Calculated properties

When Co (fcc, Fm-3m) is measured, the work function is 5 eV. At the DFT-PBE level, beta-Co (001) (8.7 Å thick film) shows a WF of 4.65 eV.
According to PET-OMat-S (machine-learned potential), neutral interstitial hydrogen in MoVS2Te2 (P3m1) (relative to the pure elements, supercell of 24 atoms) (remark: doubtful: it includes the strain energy of another functional's geometry) has a defect formation enthalpy ΔHf of -0.10 eV.
At the PBE+D3(BJ) level, a neutral selenium antisite on the sulfur site in Ga4Se3S (P3m1) (relative to the pure elements, supercell of 32 atoms) shows a defect formation enthalpy ΔHf of 0.27 eV.
At the DFT-PBEsol level, MgHg4S5 (I-4m2) shows a bulk modulus of 59 GPa.
According to HSE03, lithium on the germanium site in a sheet of GeTiO3 (1 out of 6) (remark: doubtful) has a calculated largest energy gap near the Fermi level of 1.415 eV.
According to DFT-PBEsol, aluminum on the germanium site in a sheet of SnGeSSe3 (25% Al doping) (remark: doubtful) has a WF of 5.80 eV.
At the DFT-PBEsol level, Ru2PAs (100) (Pmn21) (8.0 Å thick film) shows a WF of 4.85 eV.
According to DFT (r2SCAN), gallium on the aluminum site in α-AlF3 (1 out of 8) has a unit-cell parameter a of 4.880 angstrom, a c lattice constant of 12.56 angstrom, an average bond length at the dopant site (6 nearest neighbors) of 1.880 angstrom and a per-atom volume change ΔV/V0 of 0.975 %.
According to DFT-PBE, Ga6P3SbAs2 (C2) has an electron effective mass of 0.04 m_e.
At the DFT (r2SCAN) level, Mg3La (Fm-3m) shows a near-Fermi-level density of states (DOS, window half-width ≈ 0.4 eV) of 0.447 states/eV per atom.
At the LDA (VWN) level, 1T-PtSe2 shows a near-Fermi-level density of states (DOS, window half-width ≈ 0.2 eV) of 0.259 states/eV per atom and an average vF of 4.698 10⁵ m/s.
According to hybrid DFT (HSE06), the (11-20) surface of HfZr2S6 (P-3m1) (4.7 Å film) has a calculated E_gap of 1.18 eV.
Experiment gives unstrained InGaZnO4 (R-3m) a band gap of 3.5 eV (single crystal). According to PBE+D3, InGaZnO4 (R3m) (biaxially strained by +0.8% in the ordered crystal's own (0001) plane) has a calculated largest energy gap near the Fermi level of 1.061 eV and a calculated energy separation between the highest filled and lowest empty states of 1.061 eV.
According to AM05, theta-Al2O3 (100) (C2/m) (22.9 Å thick film) has an ionisation energy of 6.71 eV.
According to GFN1-xTB (tight binding), Pt2SSe3 (P-3m1) has a near-Fermi-level density of states (DOS, window half-width ≈ 0.4 eV) of 0.327 states/eV per atom.
According to DFT-PBEsol, CoNi4AlSi4 (Cmmm) has a near-Fermi-level density of states (DOS, window half-width ≈ 0.4 eV) of 0.368 states/eV per atom.
At the PET-OMat-S (machine-learned potential) level, YInP2 (R-3m) (remark: without LO-TO splitting) shows a top zone-centre optical mode of 272 cm⁻¹.
At the DFT-PBEsol level, the (100) surface of GeSiO4 (P-421m) (8.6 Å film) shows a conduction band minimum below the vacuum level of 5.40 eV.
At the PBE+D3(BJ) level, tellurium on the sulfur site in HfZrS2Se2 (P-3m1) (1 out of 8) shows a substitutional energy of 1.36 eV.
At the DFT (LDA) level, BaSrZr2O6 (Imm2) (remark: doubtful: it includes the strain energy of another functional's geometry) shows a formation energy from the elements of -3.67 eV/atom.
At the rSCAN level, GdCo3Ni2 (Cmmm) (remark: not the ground state) shows a near-Fermi-level density of states (DOS, window half-width ≈ 0.4 eV) of 0.948 states/eV per atom, a spin polarization near EF of -66.02 % and a highest spin moment of any atom of 6.654 Bohr magnetons.
At the MACE-MPA-0 (machine-learned potential) level, a neutral nitrogen monovacancy (next to 3 In and 3 Y) in YSc2InN4 (R3m) (relative to the pure elements, supercell of 32 atoms) shows a defect formation enthalpy ΔHf of 1.95 eV.
In experiments on Sb2Se3 (orthorhombic, Pbnm setting, Pnma), the ionisation energy is 5.13 eV ((100) face, XPS valence band edge and secondary electron cut-off). At the HSE06@PBE level, a nanosheet of Sb2Se3 (Pnma) (3 layers thick) shows an ionisation energy of 5.26 eV.
According to DFT-PBE, YIr2Si2 (100) (I4/mmm) (8.0 Å thick film) has a WF of 4.38 eV.